formula, space group, system, functional, remark, result, measured
PtIrNi, P3m1, -, PBEsol+DMFT, -, calculated band gap 0.00 eV, -
Sc3Te2Se2, C2/m, -, r2SCAN, -, a 13.08 Å; unit cell dimension b 3.927 Å; length of lattice vector c 7.020 Å; crystallographic density Dx 5.109 g/cm³; nearest-neighbor distance averaged over all atoms 2.785 Å; β (conventional cell) 98.93 °, -
C14H14N4O6, P-1, -, TASK, -, calculated smallest direct gap 2.484 eV, -
BiAs3Se6, P21/m, biaxially strained by -1.5% in the (001) plane, HSE06, -, calculated smallest direct gap 1.307 eV, -
C4H5N3Se, P-1, at 3 GPa, PET-OMat-S+D3(BJ) (machine-learned potential), -, minimum optical phonon frequency ω_min at the Γ point (imaginary modes negative) 63.97 cm⁻¹, -
ordered ZrTe1.25S0.75, Cm, -, rev-vdW-DF2, -, volume per atom 28.3 A^3/atom, -
NiIrCu6, P4/mmm, -, vdW-DF-cx, -, density of states N(E) averaged over approximately EF ± 0.2 eV 0.730 states/eV per atom, -
Mn4Al3, I4/mmm, -, r2SCAN, -, formation energy per atom 0.02 eV per atom, -
RbCrS2O8, P-3, -, LC-ωPBE, -, magnetic moment 0.25 Bohr magnetons per atom, "saturation moment per atom = 0.25 μB (powder, 1.8 K, magnetisation against field)"
Ti3MoCu3, R3m, at a pressure of 1.5 GPa, PBEsol, -, volume per atom 14.1 A^3/atom, -
Ca2NiAu3Ga4, P-4m2, "under biaxial strain of +3.6% in the (100) plane, other dimensions fixed", HSE06, -, calculated band gap 0.00 eV, -
beta-KrF2, -, at a pressure of 4 GPa, r2SCAN+D3(BJ), without LO-TO splitting, maximum zone-center phonon frequency (no LO-TO splitting) 538 cm⁻¹, -
HfTi3Se8, C2/m, +0.75% biaxial strain in the (001) plane, PET-MAD-S 1.6 (machine-learned potential), -, energy difference ΔE with respect to the unstrained lattice 0.619 meV/atom; mean in-plane stress σ∥ (positive = tensile) 0.548 GPa, -
AuSnSb, F-43m, -, LDA, doubtful, density of states N(E) averaged over approximately EF ± 0.4 eV 0.316 states/eV per atom, -
ordered NiGe0.5Si0.5, Pmc21, -, r2SCAN, -, longest Ni bond length in the first coordination shell 2.749 Å, -
Ag2CdSnSe2Te2, Aem2, -, PBEsol, -, density of states N(E) averaged over approximately EF ± 0.4 eV 0.292 states/eV per atom; E − E(Fmm2 ordering) 49.27 meV/atom, -
fluorite-type PtSn2, -, applied [110]–[001] shear of +2.25%, r2SCAN, -, nearest-neighbor distance averaged over all atoms 2.789 Å; shortest Pt–neighbor distance in the first coordination shell 2.789 Å; longest Pt bond length in the first coordination shell 2.826 Å, -
ordered Sn0.8Ge0.2S0.8Se1.2, P3m1, +1.2% [0001] uniaxial strain, r2SCAN+D3(BJ), -, energy difference ΔE with respect to the unstrained lattice 0.201 meV/atom; tension-positive uniaxial stress 0.310 GPa, -
Sc4Ag2CuAl, R-3m, -, AM05, doubtful: it includes the strain energy of another functional's geometry, formation energy per atom -0.30 eV per atom, -
CeRuFe, Imma, -, PET-OMat-S (machine-learned potential), -, minimum optical phonon frequency ω_min at the Γ point (imaginary modes negative) 86.20 cm⁻¹, -
Fe3CoNi4, P4/mmm, -, PBEsol, -, volume per atom 10.7 A^3/atom, -
KHgNO3Cl2, P63/mmc, -, r2SCAN, -, calculated band gap 3.73 eV, -
CdSc2SnO6, R3, +1% axial strain along [0001] at fixed cross-section, r2SCANh, -, threshold energy for strong absorption (10 per micrometer) 5.101 eV; R(589 nm) 11.47 %; 589 nm refractive index 2.025; optical extinction coefficient at a wavelength of 589 nm 0.000; 193 nm refractive index 2.649; optical extinction coefficient at a wavelength of 193 nm 0.646, -
CoRuNi4Zn2C2, I4/mmm, -, rMS-RPBEl, -, formation energy per atom 0.01 eV per atom, -
PtPdSi2, P21/m, -, optB88-vdW, -, minimum optical phonon frequency ω_min at the Γ point (imaginary modes negative) 51.46 cm⁻¹, -
Ni5Au, P4/mmm, -, PBEsol, -, isotropic aggregate VS 2.596 km s⁻¹; elastic Debye temperature θD 383.3 K, -
crystalline borazine (BNH2), -, at a pressure of 1 GPa, HSE06+D3(BJ), -, minimum optical phonon frequency ω_min at the Γ point (imaginary modes negative) 55.19 cm⁻¹, -
ordered In0.375Ga0.5Al0.125As, Pm, "under biaxial strain of +2% in the (010) plane, other dimensions fixed", CAM-B3LYP, -, calculated smallest direct gap 2.635 eV, -
Rh4NiCu5, P3m1, -, PBEsol+DMFT, -, largest local d moment surviving at long times in the paramagnet 0.322 Bohr magnetons; maximum equal-time d-shell moment 1.292 Bohr magnetons; mass enhancement factor 1.445, -
ordered Zr0.5Ti0.5MoSi, Pmn21, -, PET-MAD-S 1.6 (machine-learned potential), -, polycrystalline shear modulus in the Voigt-Reuss-Hill approximation 103.7 GPa; E_VRH 255.6 GPa; Voigt-Reuss-Hill Poisson ratio ν_VRH 0.232; polycrystalline P-wave velocity 6.677 km s⁻¹; isotropic aggregate VS 3.944 km s⁻¹; elastic Debye temperature θD 515.5 K, -
Zn3SnPb2As3Sb3, Cm, -, SG4, -, density of states N(E) averaged over approximately EF ± 0.4 eV 0.155 states/eV per atom, -
ordered Sr2.5Ca0.5Cd2, P4/mmm, biaxially strained by +1% in the (001) plane, r2SCAN, -, density of states N(E) averaged over approximately EF ± 0.2 eV 0.807 states/eV per atom; energy difference ΔE with respect to the unstrained lattice 0.752 meV/atom; mean in-plane stress σ∥ (positive = tensile) 0.427 GPa, -